Computed values

Task: estimate the BLYP result for Zn2MoO4(TeO3) (P21).
Answer: calculated electronic band gap 3.4 eV

Task: estimate the HSE06 result for orthorhombic perovskite scandium aluminate.
Answer: calculated electronic band gap 6.6 eV

Q: What does r²SCAN0 give for Cs$_{2}$ZnGe$_{3}$Te$_{8}$ (P2$_{1}$2$_{1}$2$_{1}$) (based on the r²SCAN-rVV10 crystal structure)?
A: The calculated electronic band gap is 1.9 eV.
When it is measured, the band gap is 1.07 eV (orthorhombic).

Task: estimate the B3LYP result for lithium metaborate (P2$_{1}$/c).
Answer: calculated electronic band gap 7.3 eV
As measured, LiBO2 (P21/c) has an optical gap of 7.56 eV (vacuum-UV transmission cutoff).